We ran a search for surface states (r²SCAN) on AlGeTe3 (space group P-31m) and found that its calculated intrusion of empty surface bands into the bulk gap is 0.00 eV, its calculated energy by which filled surface states extend into the bandgap is 0.00 eV and its calculated part of the energy gap E_g taken up by surface states is 0.00 eV. When a (310)-oriented surface of Hf3Si (space group P42/n, No. 86) is calculated with r²SCAN+rVV10, the vacuum work function is 3.65 eV. When interstitial He in Pd2Te (space group Pnma) is calculated with r²SCAN (remark: with one Pd atom pushed out of its site), the lattice volume expansion due to a single helium interstitial is 13.0 Å³. When Mn3Ni (space group Pmm2, No. 25) is calculated with r²SCAN, the mass density is 7.12 g/cm³, the E_hull (compound itself excluded from the hull) is 30 meV per atom, the cohesive energy of the solid is 3.70 eV per atom and the density of states at the Fermi energy is 0.61 per eV per atom. When In3AsTe3 (space group Cm, No. 8) is calculated with r²SCAN+rVV10, the mass density is 5.66 g/cm³, the E_hull (compound itself excluded from the hull) is 8 meV per atom and the cohesive energy of the solid is 3.02 eV per atom. We ran r²SCAN on Ce3Pd4Si4 (space group Immm) and found that its largest local moment is 0.91 μB, its net magnetization is 0.00 T, its magnitude of the spin polarization at the Fermi level is 0.00 % and its energy of the lowest non-ferromagnetic order relative to the ferromagnetic state is -25 meV per magnetic atom. When Ag2CdGeTeSe3 (space group P1, No. 1) is calculated with r²SCAN+rVV10, the mass density is 5.89 g/cm³, the E_hull (compound itself excluded from the hull) is 28 meV per atom and the cohesive energy of the solid is 3.08 eV per atom. We ran r²SCAN on the (101) surface of NdPtSi (space group I41md) and found that its specific surface energy is 1.41 J/m². When AgCuHgSiS4 (space group I-4, No. 82) is calculated with HSE06, the calculated min. direct gap is 1.46 eV and the calculated band gap with SOC is 1.45 eV. We ran r²SCAN on a (111)-oriented surface of antiperovskite Nd3AlC and found that its specific surface energy is 1.08 J/m². We ran r²SCAN+rVV10 on Ba2TaN3 (space group C2/c, No. 15) and found that its mass density is 6.91 g/cm³, its E_hull (compound itself excluded from the hull) is -259 meV per atom and its cohesive energy of the solid is 5.90 eV per atom. When a (121)-oriented surface of Zr2PtSi2 (space group Immm, No. 71) is calculated with RPBE (remark: on (121), next to Pt, Si and Zr), the dissociative chemisorption energy of H2 with fragments on neighbouring sites at the RPBE level is -0.64 eV. We ran r²SCAN on a neutral Ba-site vacancy (V_Ba) in Ba2Ag3In2 (space group Cmcm, No. 63) and found that its total magnetic moment difference (cell with one vacancy minus perfect cell) is 0.00 μB. We ran HSE06 on CdGeO3 ilmenite (space group R-3, No. 148) and found that its calculated electronic band gap is 3.36 eV. We ran DD-r²SCANH on TiO2-II (space group Pbcn) and found that its calculated electronic band gap is 4.35 eV. Experiment gives TiO2 (Pbcn) an optical gap of 3.18 eV (nanostructure, roughly, taken as an indirect gap, at an unstated temperature, by EELS and diffuse reflectance, on a nanocrystalline powder). We ran r²SCAN on Cs2AuPS4 (space group Pbcm, No. 57) and found that its calculated min. direct gap is 2.41 eV.